Relaxed structures from a DFT study of γ-InSe (R3m) with Cd on 6.25% of the In sites (1.1×10²¹ cm⁻³); bulk layered crystal, periodic array of neutral dopants, site beside 3 Se and 1 In (in its layer's lower half, along z), at the undoped r2SCAN+rVV10 lattice

They can include metastable forms, forms that only their symmetry keeps from distorting, and reference structures, such as a clean host or a free molecule. Many lattices were held, and may come from another functional.

A doped cell (CdIn15Se16), relaxed in r2SCAN+rVV10 on the undoped crystal's lattice:
{"group": "R3m", "cell": {"a": 8.038, "c": 50.504}, "sites": [["Cd", "3a", 0, 0, 0.5557], ["In", "3a", 0, 0, 0.0547], ["In", "3a", 0, 0, 0.501], ["In", "3a", 0, 0, 0.9993], ["In", "9b", 0.0001, 0.5001, 0.9994], ["In", "9b", 0.0018, 0.5009, 0.4999], ["In", "9b", 0.0052, 0.5026, 0.5553], ["In", "9b", 0.1667, 0.3335, 0.3881], ["Se", "3a", 0, 0, 0.1418], ["Se", "3a", 0, 0, 0.2456], ["Se", "3a", 0, 0, 0.6411], ["Se", "3a", 0, 0, 0.7466], ["Se", "9b", 0.0001, 0.5001, 0.7465], ["Se", "9b", 0.0006, 0.5003, 0.1414], ["Se", "9b", 0.1667, 0.3335, 0.9744], ["Se", "9b", 0.1678, 0.3357, 0.5799]]}

A doped cell (CdIn15Se16, net moment 0.4 μB), relaxed in r2SCAN+rVV10 on the undoped crystal's lattice:
{"group": "R3m", "cell": {"a": 8.038, "c": 50.504}, "sites": [["Cd", "3a", 0, 0, 0.9989], ["In", "3a", 0, 0, 0.0538], ["In", "3a", 0, 0, 0.4996], ["In", "3a", 0, 0, 0.5549], ["In", "9b", 0.0003, 0.5002, 0.4996], ["In", "9b", 0.0015, 0.5008, 0.0544], ["In", "9b", 0.0048, 0.5024, 0.999], ["In", "9b", 0.1667, 0.3335, 0.8882], ["Se", "3a", 0, 0, 0.1412], ["Se", "3a", 0, 0, 0.2466], ["Se", "3a", 0, 0, 0.6419], ["Se", "3a", 0, 0, 0.746], ["Se", "9b", 0.0001, 0.5, 0.7464], ["Se", "9b", 0.0002, 0.5001, 0.1411], ["Se", "9b", 0.1667, 0.3335, 0.58], ["Se", "9b", 0.1675, 0.335, 0.9746]]}
